B20 MnSi in P213, (001) surface, 4.5 Å film / DFT-PBE / surface energy 2.0 J/m²
Ta2NbC2 in R-3m, Hf substituting for Ta, 1 in 14 / PET-OMat-S (machine-learned potential) / substitution energy -0.2 eV
CdZnS2, (11-20)-oriented film, ≈8-Å-thick layer with the outermost S substituted by Se, indices in the ordered crystal's lattice basis / DFT-PBE / calculated band gap 2.2 eV
sinoite (Si2N2O), (110) facet, slab thickness = 9.4 Å / PBE+D3(BJ) / electron affinity 3.0 eV
cubic diamond (C), (110) facet, film thickness: 8.8 Å, termination: H / r2SCAN+D3(BJ)-ATM / electron affinity 0.6 eV
Cs2MoTlF6 (110) surface in Fm-3m, slab thickness = 13.5 Å / DFT-PBE / largest spin moment on one atom 1.677 μB
trigonal Te in P3221, (0001) surface, 9.9 Å film / DFT (LDA) / work function 4.6 eV; vs experiment: Te (P3121): work function = 4.95 eV
TiTa2 in P-3m1 / DFT-PBEsol / density of states within about 0.2 eV of the Fermi level 1.597 states/eV per atom
Pt2STe in R3m / PBE+D3(BJ) / density of states within about 0.2 eV of the Fermi level 0.530 states/eV per atom / mean Fermi velocity 6.529 10⁵ m/s
FeCoPd2 (110) surface in Pmmm, slab thickness = 6.6 Å / PET-OMat-S (machine-learned potential) / surface energy 1.6 J/m²
BiSbSeTe2 in Pm / r2SCAN+D3(BJ) / volume 32 Å³ per atom
WSSe in R3m, freestanding sheet, thickness of 3 layers / PBE+rVV10L (remark: doubtful) / ionization energy 3.9 eV